Simulation summary

tetragonal YbCuAs<sub>2</sub> [P4/nmm] by r2SCAN meta-GGA -> volume 18.5 A^3/atom [lab value: volume = 17.98 Å³/atom (diffraction)]
monoclinic La<sub>4</sub>SnTe<sub>3</sub> [P2/c] by r2SCAN meta-GGA -> volume 34.9 A^3/atom
tetragonal Y<sub>5</sub>CSe<sub>4</sub> [I4/m] by rev-vdW-DF2 -> volume 22.3 A^3/atom
hexagonal TlLuO<sub>3</sub> [P6<sub>3</sub>cm] by HSE06 hybrid DFT -> volume 14.3 A^3/atom
rhombohedral BaCu<sub>4</sub>As<sub>2</sub> [R-3m] by r2SCAN meta-GGA -> volume 17.9 A^3/atom [lab value: volume = 18.09 Å³/atom (diffraction)]
V4Zn5 [I4/mmm] by r2SCAN meta-GGA -> volume 13.7 A^3/atom [lab value: volume = 14.22 Å³/atom (diffraction)]
cubic YB<sub>6</sub> (yttrium hexaboride) [Pm-3m] by r2SCAN meta-GGA -> volume 9.8 A^3/atom
olivine-type lithium magnesium orthophosphate by r²SCAN+rVV10 -> volume 9.8 A^3/atom [lab value: volume = 10.05 Å³/atom (diffraction)]
Sr4GaSi3 [Pmm2] by r²SCAN+rVV10 -> volume 28.2 A^3/atom
D022 vanadium trialuminide by r2SCAN meta-GGA -> volume 14.4 A^3/atom
MgCu2-type ScFe<sub>2</sub> by r2SCAN meta-GGA -> volume 14.5 A^3/atom [lab value: volume = 14.53 Å³/atom (diffraction)]
tetragonal Al<sub>2</sub>PN [I-42d] by r2SCAN meta-GGA -> volume 14.7 A^3/atom
HfSi2O6 [C2/c] by r2SCAN meta-GGA -> volume 13.1 A^3/atom
tetragonal SrTiN<sub>2</sub> [P4/nmm] by HSE06 hybrid DFT -> volume 14.4 A^3/atom
tetragonal Ho<sub>4</sub>Mn<sub>3</sub>RuSi<sub>4</sub> [P-4m2] by r2SCAN meta-GGA -> volume 18.7 A^3/atom
tetragonal Zr<sub>2</sub>As<sub>3</sub>Se [P4mm] by r2SCAN meta-GGA -> volume 19.5 A^3/atom
Ag2CuGeO4 [C2/m] by r²SCAN+U -> volume 12.1 A^3/atom
monoclinic Na<sub>3</sub>Co<sub>2</sub>AlO<sub>6</sub> [C2/m] by r²SCAN+U -> volume 9.3 A^3/atom
monoclinic YAsP<sub>4</sub> [P2<sub>1</sub>/m] by r2SCAN meta-GGA -> volume 21.1 A^3/atom
Bi2Ga4O9 [Pbam] by HSE06 hybrid DFT -> volume 13.1 A^3/atom [lab value: volume = 12.65 Å³/atom (293 K, diffraction)]
orthorhombic Hf<sub>2</sub>CuGe<sub>4</sub> [Cmcm] by DFT-LDA -> volume 16.0 A^3/atom [lab value: volume = 16.57 Å³/atom (diffraction)]
rhombohedral TiNb<sub>4</sub>Mo<sub>3</sub> [R-3m] by DFT (PBEsol) -> volume 16.4 A^3/atom
CaPtGe [Pnma] by r2SCAN meta-GGA -> volume 19.6 A^3/atom [lab value: volume = 19.59 Å³/atom (diffraction)]
tetragonal Ag<sub>2</sub>MgSiSe<sub>4</sub> [I-4] by r²SCAN+rVV10 -> volume 24.8 A^3/atom
orthorhombic SrRhBi<sub>2</sub> [Cmcm] by r2SCAN meta-GGA -> volume 28.8 A^3/atom
orthorhombic LaPtAl<sub>4</sub> [Cmcm] by r2SCAN meta-GGA -> volume 19.6 A^3/atom
Li3OCl [Pm-3m] by HSE06 hybrid DFT -> volume 11.4 A^3/atom
1T-hafnium(IV) telluride [P-3m1] by r²SCAN+rVV10 -> volume 30.9 A^3/atom
triclinic TmSbO<sub>4</sub> [P-1] by r2SCAN meta-GGA -> volume 12.1 A^3/atom
rhombohedral PbBi<sub>2</sub>Se<sub>4</sub> [R-3m] by rev-vdW-DF2 -> volume 29.1 A^3/atom
Ca2TiO4 [P4122] by r²SCANh -> volume 13.4 A^3/atom
hexagonal YMgCd [P-62m] by r2SCAN meta-GGA -> volume 25.0 A^3/atom